First-principles data

crystal	space group	case	experiment	method	remark	result
vanadium aluminum carbide (V2AlC)	R3m	-	-	SCAN	doubtful: it includes the strain energy of another functional's geometry	E − E(P63/mmc) 15.24 meV/atom
A15 Nb3Pt	Pm-3n	-	-	PBEsol	-	ΔEf -0.42 eV atom⁻¹
Ni3As2Te2	C2/m	-	-	r²SCAN	-	ΔEf -0.22 eV atom⁻¹
intermetallic Zr3Co3Zn2Hg	Amm2	33% unlike-species pairs, Amm2 ordering	-	MACE-MPA-0 (machine-learned potential)	-	atomic volume 16.3 Å3/atom
cobalt boride (Co2B)	P63/mmc	with the lattice vectors of Pt2B	unstrained Co2B (I4/mcm): ordered moment 0.81 μB (single crystal, for Co, magnetometry)	PBEsol	-	single-crystal elastic constant C44 28.86 GPa; largest on-site spin moment 1.286 μB
cesium cadmium iridium chloride (CsCdIrCl6)	P312	-	-	vdW-DF-cx	-	computed smallest valence-to-conduction band gap at the same k-point 2.273 eV
zirconium titanium cobalt germanide (Zr3TiCo4Ge4)	Pm	uniaxial strain ∥ [100]: +2.4%	-	PBEsol+DMFT	-	largest long-lived d-shell local moment in the paramagnetic state 0.215 μB; maximum instantaneous local moment of a d shell 1.619 μB; mass enhancement m*/m 1.296
lead hafnium oxide (Pb2HfO4)	I4/mmm	under 12 GPa	-	LDA	-	atomic volume 14.0 Å3/atom